Task: estimate the HSE result for monoclinic CaNbO4 (space group P21/c) (remark: without LO-TO splitting).
Answer: ω_max(Γ) 956 cm⁻¹

Q: What does r2SCAN+rVV10 give for orthorhombic PbGa2Te4 (010) (space group Cccm)?
A: The surface energy γ is 0.3 J/m2.

Task: estimate the r²SCAN result for wolframite-type MgWO4 (space group P2/c) (remark: without LO-TO splitting).
Answer: ω_max(Γ) 921 cm⁻¹
Experimentally, it has a highest zone-centre phonon of 916.8 cm⁻¹ (wolframite, 298 K, highest Raman-active mode, Ag; infrared modes not listed, Raman spectroscopy).

Task: estimate the r²SCAN result for tetragonal YCu4Si2 (201) (space group P42/mnm).
Answer: surface energy γ 1.6 J/m2

Q: What does r2SCAN+rVV10 give for hexagonal PtAg (space group P-6m2)?
A: The bulk modulus K is 193 GPa.

Q: What does rev-vdW-DF2 give for triclinic (XeF2)(N2O4) (space group P-1)?
A: The magnetic moment is 0.0 μ_B/atom.

Task: estimate the r2SCAN's bands fitted to HSE06's (with spin-orbit coupling) result for ZnIn2Te4 (space group I-4).
Answer: bandgap of the input band structure (HSE06 with SOC) 1.41 eV

Q: What does r²SCAN give for the (110) surface of Ca2ZnSi3 (space group Fmmm)?
A: The work function is 3.8 eV.

Q: What does r2SCAN, static, by perturbation theory give for monoclinic KBaBAs2O8 (space group Cc)?
A: The static SHG coefficient d for parallel polarizations in the optimal direction is 1.87 pm/V and the static powder SHG coefficient is 1.12 pm/V.

Task: estimate the r²SCAN result for BaAu3Bi3 (space group Pmmn).
Answer: volume per atom 28 Å3/atom

Q: What does HSE give for stannite Cu2HgSiTe4 (space group I-42m)?
A: The magnetic moment is 0.0 μ_B/atom.

Q: What does r2SCAN+rVV10 give for hexagonal InTe (space group P63/mmc)?
A: The a-axis lattice thermal conductivity at room temperature (r2SCAN, phonon BTE) is 7.73 W/mK, the phonon thermal conductivity along b at room temperature from r²SCAN Boltzmann transport calculations is 7.73 W/mK, the phonon thermal conductivity along the c axis at room temperature from r2SCAN Boltzmann transport calculations is 1.32 W/mK, the phonon mean-free-path at a normalised accumulated thermal conductivity of 0.5 at room temperature (Peierls–Boltzmann equation, r²SCAN) is 107.4 nm, the isotope-pure κph at room temperature, averaged over directions (BTE, r2SCAN) is 5.67 W/mK and the 4-phonon to total scattering rate ratio for heat-carrying modes (phonon BTE, r2SCAN, 300 K) is 17.5 %.
Measurements on InTe (I4/mcm) find a thermal conductivity of 1 W/(m K) (300 K) and a thermal conductivity of 1.2 W/(m K) (single crystal, along c, 300 K, less the electrons' part, PPMS thermal transport option).

Q: What does r²SCAN give for the (131) surface of Sc2InO (space group Cmcm)?
A: The surface energy γ is 1.2 J/m2.

Q: What does r2SCAN+D4 give for rhombohedral GeAs2Te4 (0001) (space group R-3m)?
A: The surface energy γ is 0.1 J/m2.

Task: estimate the GGA-PBEsol result for the (110) surface of Ti2NbSb (space group P4/mmm).
Answer: work function 4.3 eV

Q: What does r²SCAN give for cubic Tc2MnSi (space group Fm-3m)?
A: The largest atomic magnetic moment is 2.59 μB, the magnetisation μ0M is 0.00 T, the absolute DOS spin polarization at EF is 0.00 % and the energy change from FM to the most stable non-FM ordering is -60 meV per magnetic atom.